Calculated properties

| Formula | Space group | Case | experiment | Functional | Result |
|---|---|---|---|---|---|
| Ga2Se2Te | I41md | under biaxial strain of -0.75% in the (001) plane | unstrained Ga2Se2Te (I41md): a = 7.261, c = 10.72 Å (diffraction) | HSE06 | unit cell dimension a 7.294 Å; cell parameter along the c axis 10.93 Å; density ρ 4.855 g/cm3; average nearest-neighbor distance 2.454 Å; distance from tellurium to the closest atom in its first coordination shell 2.561 Å; distance from tellurium to the furthest atom in its first coordination sphere 2.561 Å |
| Sc3Ru2Ga | P4/mmm | under biaxial strain of +1% in the (001) plane | - | r²SCAN | unit cell dimension a 3.292 Å; cell parameter along the c axis 9.586 Å; density ρ 6.502 g/cm3; average nearest-neighbor distance 2.780 Å; distance from scandium to the closest atom in its first coordination shell 2.734 Å; distance from scandium to the furthest atom in its first coordination sphere 3.496 Å |
| TaRu3O8 | C2/m | at 5 GPa | - | PBEsol | unit cell dimension a 9.134 Å; unit cell dimension b 6.044 Å; cell parameter along the c axis 4.583 Å; density ρ 8.037 g/cm3; average nearest-neighbor distance 1.948 Å; average nearest-neighbor distance at the 6-coordinate Ta site 1.979 Å |
| Ti4InGeN2 | P-6m2 | - | - | r²SCAN | unit cell dimension a 3.055 Å; cell parameter along the c axis 13.43 Å; density ρ 6.224 g/cm3; average nearest-neighbor distance 2.280 Å |
| Cu2HgSnSe2S2 | Fmm2 | under biaxial strain of -0.8% in the (001) plane | - | r²SCAN | unit cell dimension a 8.024 Å; unit cell dimension b 8.034 Å; cell parameter along the c axis 11.35 Å; density ρ 6.072 g/cm3; average nearest-neighbor distance 2.385 Å; distance from copper to the closest atom in its first coordination shell 2.291 Å |
| RuPt3 | P4/nmm | at 2.5 GPa | - | r²SCAN | unit cell dimension a 2.730 Å; cell parameter along the c axis 15.84 Å; density ρ 19.31 g/cm3; average nearest-neighbor distance 2.697 Å; distance from ruthenium to the closest atom in its first coordination shell 2.598 Å; distance from ruthenium to the furthest atom in its first coordination sphere 2.755 Å |
| Mo2Ru3 | P3m1 | at 4 GPa | - | r²SCAN | unit cell dimension a 2.733 Å; cell parameter along the c axis 22.00 Å; density ρ 11.55 g/cm3; average nearest-neighbor distance 2.673 Å; distance from ruthenium to the closest atom in its first coordination shell 2.639 Å; distance from ruthenium to the furthest atom in its first coordination sphere 2.733 Å |
| Ca5S4Se | C2/m | - | - | r²SCAN | unit cell dimension a 13.49 Å; unit cell dimension b 4.067 Å; cell parameter along the c axis 9.967 Å; density ρ 2.844 g/cm3; average nearest-neighbor distance 2.849 Å; lattice angle β of the conventional cell 119.5 degrees |